Simulation summary

orthorhombic ZnSnSCl₂ (space group Cmcm), +0.8% uniaxial strain along [001] by r²SCAN+rVV10 → theoretical band-gap energy 2.54 eV
hexagonal BaSrO₂ (space group P6̄m2), +2% uniaxial strain along [11-20], other dimensions held by rSCAN → theoretical lowest direct band-gap energy E_dir 3.308 eV
CdTe (space group P6422) by SevenNet-l3i5 (machine-learned potential) → E_form -0.37 eV per atom [lab value: CdTe (F-43m): formation enthalpy = -93 kJ/mol (298 K, thermochemical tables)]
AgAl2S4 (space group P-42m) by GGA-PBEsol → mean density of states in a window of roughly ±0.2 eV centred on E_F 0.554 states/eV per atom
orthorhombic C₂HgN₂O₂ (space group Cmce) by rev-vdW-DF2 → E_form 0.33 eV per atom [lab value: formation enthalpy = 64.5 kcal/mol (fulminate, single crystal)]
monoclinic Zn₂HgN₆F₆ (space group C2/m) by vdW-DF3-opt1 (remark: doubtful: the cell isn't fully relaxed) → atomic volume 14.6 Å3/atom
orthorhombic VWO₄ (space group Pmn2₁) by GGA-PBEsol → E_form -2.10 eV per atom
monoclinic LuS₂ (space group P2₁/c), on the lattice of GdS2 by GGA-PBEsol → mean nearest-neighbour (NN) spacing 2.551 Å, mean distance d_avg of the 9 nearest atoms from the Lu site 2.873 Å
orthorhombic Sr₂Pb₂SiGe (space group Imma) by MACE-MPA-0 (machine-learned potential) (remark: without LO-TO splitting) → ω_max(Γ) 170 cm^-1
rhombohedral Cd₄BeSTe₄ (space group R3m) by HISS → theoretical lowest direct band-gap energy E_dir 1.663 eV
monoclinic AgAuAl₂O₄ (space group C2) by rev-vdW-DF2 → effective mass of electrons 0.66 mₑ
rhombohedral MgTe (space group R3m) by PET-OMat-S (machine-learned potential) → Voigt–Reuss–Hill shear modulus 10.90 GPa, E_VRH 29.40 GPa, C11 48.48 GPa, C12 27.59 GPa, C13 21.51 GPa, C33 53.35 GPa
tetragonal In₃Ga₂Bi₅ (space group P4/mmm) by HSE → theoretical band-gap energy 0.00 eV
monoclinic Ca₂CeAgS₄ (space group P2/m) by MACE-MPA-0 (machine-learned potential) → wavenumber of the lowest-lying optical phonon at the Brillouin zone centre (negative if imaginary) 19.98 cm^-1
L12 Pt₃In (space group Pm3̄m) by r²SCAN → mean density of states in a window of roughly ±0.2 eV centred on E_F 0.722 states/eV per atom, average Fermi velocity 4.178 10⁵ m/s
NdNb2Al4 (space group I4/mmm) by HSE → theoretical band-gap energy 0.00 eV
Ag6AsPO8 (space group R3), -3% biaxial strain in the (10-10) plane by GGA-PBEsol (remark: doubtful: the cell isn't fully relaxed) → hole effective mass (harmonic mean over directions) 2.378 mₑ, total energy per atom referenced to zero strain 3.543 meV per atom, avg. in-plane stress (+ = tension) -1.140 GPa
orthorhombic Li₃NpO₄ (space group Fmmm) by GGA-PBEsol → E_form -2.45 eV per atom
rhombohedral V₃Mn₄Si (space group R3̄m), +1% uniaxial strain along [1-100] by GGA-PBEsol → length of lattice vector c 19.56 Å, mass density 7.380 g/cm^3, mean nearest-neighbour (NN) spacing 2.419 Å, distance from vanadium to the closest atom in its first coordination shell 2.406 Å, maximum distance from V to its first-shell neighbors 2.870 Å, average lateral strain -0.291 %
cubic LaYO₃ (space group Pm3̄m) by GGA-PBEsol → absorption edge at α = 10 μm⁻¹ 2.859 eV, power reflection coefficient at 589 nm 20.80 %, refractive index at a wavelength of 589 nm 2.676, extinction coefficient at 589 nm 0.029, refractive index at a wavelength of 193 nm 1.643, extinction coefficient at 193 nm 1.228
cubic W₃Pt (space group Pm3̄n), +2% biaxial strain in the (001) plane, other dimensions held by r²SCAN → mean density of states in a window of roughly ±0.2 eV centred on E_F 0.916 states/eV per atom, total energy per atom referenced to zero strain 28.64 meV per atom, avg. in-plane stress (+ = tension) 13.89 GPa
trigonal InAl₅As₄Bi₂ (space group P3m1) by SOGGA → atomic volume 26.2 Å3/atom
tetragonal TiPd₃ (space group I4/mmm) by GGA-PBEsol → mean density of states in a window of roughly ±0.2 eV centred on E_F 0.546 states/eV per atom, average Fermi velocity 3.442 10⁵ m/s
rhombohedral Lu₃AlTe₆ (space group R3̄) by r²SCAN → E_form -1.24 eV per atom
cubic Ca₃CdO (space group Pm3̄m) by r²SCAN+rVV10 → atomic volume 22.8 Å3/atom
Ta8Co3NiAl12 (space group R-3m), at 7.5 GPa by GGA-PBEsol → atomic volume 13.9 Å3/atom
triclinic Na₈Mo₂N₄SO₃ (space group P1), at 2.5 GPa by r²SCAN → atomic volume 15.3 Å3/atom
monoclinic Zn₅SeTe₄ (space group Cm), +2% uniaxial strain along [001] by GW (G₀W₀@r²SCAN) → theoretical band-gap energy 2.22 eV
tetragonal Hf₃ZrO₈ (space group I4̄2m) by r²SCAN → lattice parameter a 5.067 Å, length of lattice vector c 10.42 Å, mass density 9.371 g/cm^3, mean nearest-neighbour (NN) spacing 2.060 Å, distance from zirconium to the closest atom in its first coordination shell 2.073 Å, maximum distance from Zr to its first-shell neighbors 2.073 Å
rhombohedral KTiTe₂ (space group R3m), on the lattice of KZrTe2 by r²SCAN (remark: doubtful: the cells may be in different spin or electronic states, so their differences needn't come from the stated change) → C44 15.67 GPa
tetragonal Y₂W (space group I4/mmm), at 4 GPa by r²SCAN → mean density of states in a window of roughly ±0.2 eV centred on E_F 1.368 states/eV per atom, average Fermi velocity 3.576 10⁵ m/s
orthorhombic Ta₂MoO₈ (space group Cmm2), at 5 GPa by optB88-vdW → hole effective mass (harmonic mean over directions) 2.249 mₑ